Calculated properties

NaFeSn in P6₃/mmc; SevenNet-0 (machine-learned potential) (remark: not the ground state; without LO-TO splitting); highest zone-center phonon frequency 261 cm-1
γ-CuI; r2SCAN; volume 27.3 Å³/atom; vs experiment: volume = 27.74 Å³/atom (diffraction)
MnB₂ in P6/mmm; SevenNet-l3i5 (machine-learned potential) (remark: not the ground state); shear modulus (Hill average) 60.48 GPa; Young's modulus (Hill average) 165.9 GPa; elastic constant C11 461.9 GPa; elastic constant C12 299.4 GPa; elastic constant C13 166.8 GPa; elastic constant C33 169.7 GPa
Pb₂CaMoO₆ in Fm-3m; PBEsol; volume 14.0 Å³/atom
GeSiO4 in F-43m; MACE-MPA-0+D3(BJ) (machine-learned potential); shear modulus (Hill average) 41.97 GPa; Young's modulus (Hill average) 113.7 GPa; elastic constant C11 160.0 GPa; elastic constant C12 115.5 GPa; elastic constant C44 64.07 GPa; Poisson's ratio (Hill average) 0.355
Fe₇Ir in P-6m2, at p = 4 GPa; PET-OMAD-S (machine-learned potential); volume 10.3 Å³/atom
zincblende Si₀.₅Ge₀.₅ in F-43m; PET-OMAD-S (machine-learned potential); shear modulus (Hill average) 46.44 GPa; Young's modulus (Hill average) 115.9 GPa; elastic constant C11 120.8 GPa; elastic constant C12 54.39 GPa; elastic constant C44 58.12 GPa; Poisson's ratio (Hill average) 0.248
HfSSe in P3m1, P3m1 order with 25% unlike pairs; r2SCAN; computed band gap 0.51 eV
ScAlN2 in Pna21, -2.25% biaxial strain in the (100) plane; HSE06; computed smallest direct gap 3.478 eV
ordered CdS₀.₂₅Se₀.₇₅ in Cm; PBEsol; shortest distance from Cd to its first shell of neighbours 2.536 Å; longest distance from Cd to its first shell of neighbours 2.637 Å
In₂Ga₂PSb₃ in Amm2; PBEsol; longest distance from In to its first shell of neighbours 2.829 Å
PbMnO3 in P63/mmc; PET-OMat-S (machine-learned potential) (remark: without LO-TO splitting); highest zone-center phonon frequency 647 cm-1
YNbO4 in P-4m2, at 10 GPa; vdW-DF (remark: doubtful); mean electron effective mass 0.63 m_e
GeSb2Se2Te2, sheet, -0.75% biaxial strain in its plane; TPSS; hole mass (harmonic mean over directions) 0.368 m_e
HoCr₂Fe₂Si₂ in Pnnm; PBE; lattice constant a 6.555 Å; lattice constant b 7.554 Å; lattice constant c 3.869 Å
ordered Li₃Cd₀.₅Zn₀.₅ in R-3m, -2.4% equibiaxial strain in (0001); PBEsol; volume 16.2 Å³/atom
ZrCo6Ge6 in P6/mmm; PBE; density of states within about 0.4 eV of the Fermi level 0.767 states/eV per atom
AlB₅P₆ in P-62m, at p = 4 GPa; GFN1-xTB (tight binding); volume 15.4 Å³/atom
wurtzite InAs; PBE; volume 29.8 Å³/atom; vs experiment: InAs (F-43m): volume = 27.79 Å³/atom (diffraction)
MnPbF₆ in P4/mmm, lattice parameters set to HgPbF₆ values; PBE+D3(BJ); density of states within about 0.2 eV of the Fermi level 0.166 states/eV per atom; spin polarisation near the Fermi level 29.64 %; largest spin moment on one atom 3.460 μB
VMo₂C₃ in P-6m2, lattice parameters set to TaMo₂C₃ values; PBE; computed band gap 0.00 eV
Cs₃RbLi₂In₂Cl₁₂ in R3m; PET-MAD-S 1.6 (machine-learned potential); volume 27.9 Å³/atom
MnSiN₂ in Pna2₁, +1.2% equibiaxial strain in (001); SevenNet-0 (machine-learned potential); energy relative to the unstrained cell 3.163 meV/atom; mean in-plane stress, positive in tension 3.745 GPa
LaY3Si6N8O6 in Cm; PBEsol; density 4.524 g/cm³; mean distance to the nearest neighbour 1.801 Å; lattice constant a 10.84 Å; lattice constant b 10.74 Å; lattice constant c 4.931 Å; β of the conventional cell 90.47 °